First-principles data

DFT-r2SCAN run on Y5PtAu2 in Pbam finished: theoretical band gap with spin-orbit coupling = 0.00 eV
DFT-HSE06 run on Ni3Te2 in R32 finished: theoretical band gap with spin-orbit coupling = 0.00 eV
DFT-HSE06 run on Ba2SnSbTe5 in Cmc2_1 finished: theoretical band gap with spin-orbit coupling = 0.00 eV
DFT-r2SCAN run on TaVW6 in Cmmm finished: theoretical band gap with spin-orbit coupling = 0.00 eV
DFT-HSE06 run on TiTe in P4/nmm finished: theoretical band gap with spin-orbit coupling = 0.00 eV
DFT-HSE06 run on ordered Ti2Te2.5S0.5 in C2/m finished: theoretical band gap with spin-orbit coupling = 0.00 eV
DFT-r2SCAN run on Y2InSn in P2_1/m finished: theoretical band gap with spin-orbit coupling = 0.00 eV
DFT-HSE06 run on CsHgBr3 in Pm-3m finished: theoretical band gap with spin-orbit coupling = 0.00 eV; vs experiment: CsHgBr3 (trigonal noncentrosymmetric, P32): band gap = 3.0 eV (powder, UV-vis diffuse reflectance)
DFT-r2SCAN run on NiPt in Pmma finished: theoretical band gap with spin-orbit coupling = 0.00 eV; vs experiment: Pt0.5Ni0.5 (alloy, disordered fcc, Fm-3m): band gap = 0 eV (a metal, no gap)
DFT-r2SCAN run on FeTa2Se4 in C2/m finished: theoretical band gap with spin-orbit coupling = 0.00 eV
DFT-r2SCAN run on Zr5Ti5Sn6 in Amm2 finished: theoretical band gap with spin-orbit coupling = 0.00 eV
DFT-HSE06 run on ZrIrAs in Imm2 finished: theoretical band gap with spin-orbit coupling = 0.00 eV
r2SCAN+rVV10 run on GeSbS in C2/m finished: theoretical band gap with spin-orbit coupling = 0.00 eV
DFT-r2SCAN run on Hf2CrAl3 in P63/mmc finished: theoretical band gap with spin-orbit coupling = 0.00 eV
DFT-r2SCAN run on NiRuTe4 in P2_1/c finished: theoretical band gap with spin-orbit coupling = 0.00 eV
DFT-r2SCAN run on CaAu3Ge in I4mm finished: theoretical band gap with spin-orbit coupling = 0.00 eV
DFT-r2SCAN run on Sc2NiIr in P4/mmm finished: theoretical band gap with spin-orbit coupling = 0.00 eV
DFT-r2SCAN run on full-Heusler LuNi2Sn finished: theoretical band gap with spin-orbit coupling = 0.00 eV
r2SCAN+rVV10 run on Cr2RhTe6 in P-31m finished: theoretical band gap with spin-orbit coupling = 0.00 eV
DFT-r2SCAN run on Li2PaNpS4 in P2/m finished: theoretical band gap with spin-orbit coupling = 0.00 eV
r2SCAN+rVV10 run on SrSn3Sb4 in Pnma finished: theoretical band gap with spin-orbit coupling = 0.00 eV
DFT-r2SCAN run on Ta2IrB2 in Immm finished: theoretical band gap with spin-orbit coupling = 0.00 eV
DFT-r2SCAN run on Hf4AlSn in I422 finished: theoretical band gap with spin-orbit coupling = 0.00 eV
DFT-HSE06 run on CaAg2TeSe4 in Imma finished: theoretical band gap with spin-orbit coupling = 0.00 eV
DFT-r2SCAN run on TiSnSe2 in P-6m2 finished: theoretical band gap with spin-orbit coupling = 0.00 eV
DFT-r2SCAN run on HfCoNiSi2 in I-4m2 finished: theoretical band gap with spin-orbit coupling = 0.00 eV
r2SCAN+rVV10 run on ordered Sr2.5Ca0.5Bi2 in C2/m finished: theoretical band gap with spin-orbit coupling = 0.08 eV
DFT-r2SCAN run on Y3NiAl3Sn2 in P-62m finished: theoretical band gap with spin-orbit coupling = 0.00 eV
DFT-HSE06 run on Sr3Au2Zn2Sb4 in P-3m1 finished: theoretical band gap with spin-orbit coupling = 0.00 eV
r2SCAN+rVV10 run on Ta2PtSe4S2 in C2/m finished: theoretical band gap with spin-orbit coupling = 0.00 eV
DFT-r2SCAN run on HfZrNiRh in F-43m finished: theoretical band gap with spin-orbit coupling = 0.00 eV
DFT-r2SCAN run on AgGaSn in Imm2 finished: theoretical band gap with spin-orbit coupling = 0.00 eV